With r2SCAN meta-GGA, we obtain for LaGaSe2 (P21, monoclinic) (P = 2 GPa) a volume of 24.4 Å³/atom. Calculations on KRbAu2 (P4/mmm) with r2SCAN meta-GGA yield a volume of 32.3 Å³/atom. With DFT (PBEsol), we obtain for Sr6SnGeNF (F-43m) a volume of 26.8 Å³/atom. Calculations on Ga2PSb (P3m1) (+1% uniaxial strain along [1-100]) with PET-OMat-S (machine-learned potential) yield a volume of 25.5 Å³/atom. Experimentally, CuAlSe2 (I-42d) has a volume of 21.54 Å³/atom (diffraction). With TM, we obtain for chalcopyrite CuAlSe2 (I-42d) a volume of 21.2 Å³/atom. Experimentally, unstrained PtSn (P63/mmc) has a volume of 19.81 Å³/atom (diffraction). Calculations on niggliite (PtSn) (+0.75% equibiaxial strain in (0001)) with revTPSS yield a volume of 20.1 Å³/atom. Calculations on Li2Ba2ZrSe3S2 (C2/m) with DFT (PBEsol) yield a volume of 24.3 Å³/atom. Calculations on W2GaC (R3m) with HSE06 hybrid DFT yield a volume of 13.1 Å³/atom. With HSE06+D3, we obtain for F (Cmce) (at 1 GPa) a volume of 13.9 Å³/atom. Experiment gives Sr3V2O8 (R-3m) a volume of 14.10 Å³/atom (diffraction). Calculations on palmierite-type strontium orthovanadate with PET-MAD-S 1.6 (machine-learned potential) yield a volume of 14.0 Å³/atom. With DFT (PBEsol), we obtain for Ta2NbC3 (Immm) a volume of 11.0 Å³/atom. Experimentally, NaKSe (Pnma) has a volume of 28.00 Å³/atom (diffraction). Calculations on NaKSe (F-43m, cubic) with DFT (PBEsol) yield a volume of 31.8 Å³/atom.